{"formula": "α-Ta", "case": "(111)-plane biaxial strain: -1.5%", "xc": "r2SCAN+SOC", "mean atomic volume [Å³/atom]": 18, "observed": "unstrained Ta (Im-3m): volume = 18.06 Å³/atom (diffraction)"}
{"formula": "ordered TiSb0.5P0.5", "sg": "P6_3/mmc", "case": "constrained to the Zr2SbP lattice", "xc": "HSE06", "computed energy band gap [eV]": 0.0}